DFT results

[GGA-PBEsol] La3RhAu, (110) film, about 12 Å thick (on the ordered crystal's own axes), with Ce for the outermost La: density of states within about 0.2 eV of the Fermi level = 2.040 states/eV per atom, spin polarisation near the Fermi level = 48.06 %, largest spin moment on one atom = 0.861 μB
[DFT-LDA] (110)-oriented gallium arsenate surface (space group C222₁), 15.0 Å thick film: calculated band gap = 3.26 eV
[PBEsol+U] double perovskite Ba2NiMoO6 (space group Fm-3m): largest spin moment on one atom = 1.791 μB; vs experiment: ordered moment = 2.04 μB (for Ni, neutron powder diffraction)
[AM05] Ga8P5As3 (space group P1), neutral P-on-As antisite (site 2 of 3), 32-atom cell, from the pure elements (remark: doubtful: it includes the strain energy of another functional's geometry): defect formation energy = -0.18 eV
[GGA-PBEsol] Mg₄Pd₆BiSb (space group C2/m): energy of formation = -0.60 eV/atom
[r2SCAN+D4] Rb₄Cl₃Br (space group I4/mmm), Ba_Rb defect (next to 2 Br and 4 Cl), on 1 of 16 sublattice sites: substitution energy = 0.78 eV
[r2SCAN meta-GGA] Y₂IrNiB₂N₂ (space group P4̄m2), B_Ni⁰ defect, 32-atom host supercell: density of states within about 0.4 eV of the Fermi level = 0.274 states/eV per atom
[r2SCAN+rVV10] Ru₇Ge₂Si₅ (space group P4/mmm): density of states within about 0.4 eV of the Fermi level = 0.157 states/eV per atom
[DFT-LDA] PH₄I (space group P4/nmm), 2D sheet, number of layers: 1 (remark: doubtful: it includes the strain energy of another functional's geometry): energy of formation = -0.15 eV/atom
[GGA-PBEsol] In₃AlGaPAs₄ (space group C2) (remark: doubtful: the gap is so narrow that the bands may be inverted): hole mass (harmonic mean over directions) = 0.058 m_e
[GGA-PBEsol] Ba₂Mg₄In₃Ga (space group P4̄m2), V_Mg⁰ defect (site 2 of 3), 30-atom cell, chemical potentials of the pure elements: defect formation energy = 1.19 eV
[r2SCAN meta-GGA] (110)-oriented MgHfNi₂Bi₂ surface (space group I4̄2d), 4.4 Å thick film: electron affinity = 3.70 eV
[DFT-LDA] MgTl₂SiSe₄ (space group I4̄2m) (remark: doubtful: the gap is so narrow that the bands may be inverted): hole mass (harmonic mean over directions) = 0.460 m_e
[r2SCAN meta-GGA] (100)-oriented Sc₄FeRh₃ surface (space group I4/mmm), 4.5 Å thick film: calculated band gap = 0.00 eV
[DFT-LDA] zirconium tetrafluoride, V_Zr⁰ defect in a sheet, 40-atom host supercell (remark: doubtful: the moment doesn't fit the electron count, so bands are partly filled on this k-mesh): net spin moment of the cell = 2.928 μB, largest spin moment on one atom = 0.388 μB
[HSE06 hybrid DFT] Zr5Ge4 (space group P63/mcm), Nb substituting for Zr (8-fold site), 1 in 20: density of states within about 0.4 eV of the Fermi level = 0.352 states/eV per atom